Simulation summary

1. TeO2 in Fdd2, +1% biaxial strain in the (001) plane: PBEsol lowest zone-center optical phonon frequency (negative if imaginary) 137.4 cm-1, mean clamped-ion dielectric constant 5.062, zero-frequency electronic refractive index (directional average) 2.250 [measured: unstrained TeO2 (alpha, tetragonal paratellurite, P41212): electronic permittivity = 5.38 (single crystal, along c, 300 K, FT-IR reflectance); unstrained TeO2 (amorphous): refractive index = 2.239 (at 486.1 nm, ellipsometry)]
2. Ga4P2AsSb in #156, +2% axial strain along [1-100] at fixed cross-section: PBEsol lowest zone-center optical phonon frequency (negative if imaginary) 40.69 cm-1
3. Zn4HgSe2Te3 in #160, under uniaxial strain of +1.2% in the [11-20] direction: PBEsol lowest zone-center optical phonon frequency (negative if imaginary) 19.00 cm-1
4. SnInCu in #129: PBEsol lowest zone-center optical phonon frequency (negative if imaginary) 64.75 cm-1, phonon-induced electrical resistivity parallel to the basal plane at 300 K 9.179 micro-ohm cm, phonon-limited electrical resistivity ρ_c at 300 K 10.35 micro-ohm cm, λ_e-ph 0.444, conduction-electron mean free path at 300 K 11.65 nm
5. PbSe2 in #140, +1.5% equibiaxial strain in (001): GFN1-xTB (tight binding) lowest zone-center optical phonon frequency (negative if imaginary) 48.29 cm-1
6. Pt5Mn in #123: r2SCAN (remark: not the ground state) lowest zone-center optical phonon frequency (negative if imaginary) 49.29 cm-1
7. B3PAsSb in Cm, +1.6% uniaxial strain along [100]: PBEsol lowest zone-center optical phonon frequency (negative if imaginary) 146.6 cm-1, isotropic average of the lattice thermal conductivity tensor at 300 K 141.3 W/m·K, average lattice thermal conductivity of the isotopically pure crystal at 300 K 161.6 W/m·K
8. Pb2ZnSSe2 in Imm2: AM05 lowest zone-center optical phonon frequency (negative if imaginary) 33.55 cm-1
9. Pd2VTaSi4 in #123: r2SCAN lowest zone-center optical phonon frequency (negative if imaginary) 55.65 cm-1
10. Mg3CdO4 in #166: PBEsol lowest zone-center optical phonon frequency (negative if imaginary) 107.4 cm-1
11. RbWF6 in R-3, on the lattice of RbCrF6: PBEsol (remark: doubtful: the cells may be in different spin or electronic states, so their differences needn't come from the stated change) lowest zone-center optical phonon frequency (negative if imaginary) 71.58 cm-1
12. CdAgLaP2 in #156: PBEsol lowest zone-center optical phonon frequency (negative if imaginary) 71.62 cm-1